Simulation summary

Sc₄CoCu₃ (P4/mmm), -1.2% biaxial strain in the (001) plane by DFT-PBEsol → volume per atom 15.9 A^3/atom
MoSTe (Imma) by DFT-PBEsol → enthalpy of formation -0.14 eV/atom
Cs₂Hg₂Br₂I₃Cl (Pm) by DFT-r2SCAN → volume per atom 45.4 A^3/atom
AgAlS2 (Pna21) by DFT-HSE06 → volume per atom 21.5 A^3/atom [measured: AgAlS2 (P3m1): volume 18.14 Å³/atom (diffraction)]
TaPdCuIn (F-43m) by DFT-PBEsol → volume per atom 15.9 A^3/atom
Sr₂BiTaO₆ (Fm-3m), on the lattice of Ba2BiTaO6 by TPSS → direction-averaged hole mass m_h (harmonic mean) 0.364 mₑ
V₃WCN₂ (Imm2), +2.4% biaxial strain in the (010) plane, other dimensions held by DFT-r2SCAN (remark: doubtful) → energy relative to the unstrained structure 26.08 meV/atom
BeAg₂SiTe₃S (P1) by DFT-HSE06 → volume per atom 25.6 A^3/atom
Mg₅BeNiO₈ (Immm) by DFT-PBEsol → CBM effective mass 0.93 mₑ
URhGa (P-62m) by DFT-PBEsol → DOS near E_F (about ±0.2 eV) 1.639 states/eV per atom, spin polarisation in the vicinity of the Fermi level 51.64 %, largest on-site spin moment 1.531 μ_B
Ta₂CoCu (I4/mmm) by DFT-HSE06 → enthalpy of formation 0.22 eV/atom
Cs₂NbBr₂I₄ (I4/mmm) by SevenNet-0 (machine-learned potential) → volume per atom 44.9 A^3/atom
RuPtCuAl (F-43m) by rVV10 (remark: doubtful) → net magnetization 0.19 μB/atom
TiAu₄ (Pnma) by EAM (force field) → lowest Γ-point phonon frequency excluding acoustic modes (imaginary reported as negative) 26.45 cm⁻¹
Zr₂Co₆B (Fm-3m) by SevenNet-0 (machine-learned potential) → shear modulus (VRH average) 33.52 GPa, polycrystalline Young's modulus (Hill) 94.37 GPa, C11 231.6 GPa, C12 139.6 GPa, C44 27.07 GPa, Voigt-Reuss-Hill Poisson ratio ν_VRH 0.408
BaCdZn₂ (R3m) by PET-MAD-S 1.6 (machine-learned potential) → lowest Γ-point phonon frequency excluding acoustic modes (imaginary reported as negative) 55.03 cm⁻¹
C₂H₆Zn (P2₁/c), at 2 GPa by mTASK → calculated smallest direct gap 6.350 eV
MoReS₄ (P-6m2), at 1.5 GPa by rev-vdW-DF2 → volume per atom 17.1 A^3/atom
CoCu₅ (C2/m), on the lattice of CoNi5 by DFT-PBEsol → net magnetization 0.18 μB/atom
C₂₄H₁₈NPS (P-1) by DFT (LDA) → calculated VBM–CBM gap 2.66 eV
YSi₃ (I4/mmm) by SCAN (remark: doubtful: it includes the strain energy of another functional's geometry) → enthalpy of formation -0.32 eV/atom
Eu₂Au₄AgSn₃ (P-4m2) by PET-OMat-S (machine-learned potential) → volume per atom 24.8 A^3/atom
cyclododecasulfur (S) by rev-vdW-DF2 → volume per atom 25.3 A^3/atom [measured: volume 26.05 Å³/atom (diffraction)]
Sc₃RuCoGa₄ (P-6) by SevenNet-l3i5 (machine-learned potential) → enthalpy of formation -0.62 eV/atom
HoLa₂O₄Cl (P4/mmm) by DFT-HSE06 → net magnetization 0.50 μB/atom
NaLaTi₂O₆ (P4/mmm), -2% biaxial strain in the (100) plane by DFT-r2SCAN → volume per atom 11.4 A^3/atom
PdNiCu₃ (C2/c) by DFT-PBEsol → lowest Γ-point phonon frequency excluding acoustic modes (imaginary reported as negative) 74.41 cm⁻¹
SrCu₂GeSb₂ (P-3m1), -2% biaxial strain in the (0001) plane by DFT-r2SCAN → lattice parameter a 4.434 Å, cell parameter along the c axis 7.950 Å, crystal density 6.511 g cm⁻³, nearest-neighbor distance averaged over all atoms 2.777 Å, shortest Sr–X distance (X in the first shell) 3.339 Å, longest Sr–neighbour distance in the first coordination sphere 3.975 Å
CsCoS2 (R3m) by DFT-r2SCAN → Debye temperature from elastic wave velocities 345.7 K
Fe₅Ga₂Si (I4/mmm), +1.5% biaxial strain in the (001) plane by r²SCAN-L → net magnetization 0.29 μB/atom
RePd₆Au₂ (C2/m), -0.5% biaxial strain in the (010) plane by AM05 → DOS near E_F (about ±0.2 eV) 1.116 states/eV per atom
TaZr₂TiN₂ (Amm2) by DFT-r2SCAN → enthalpy of formation -1.30 eV/atom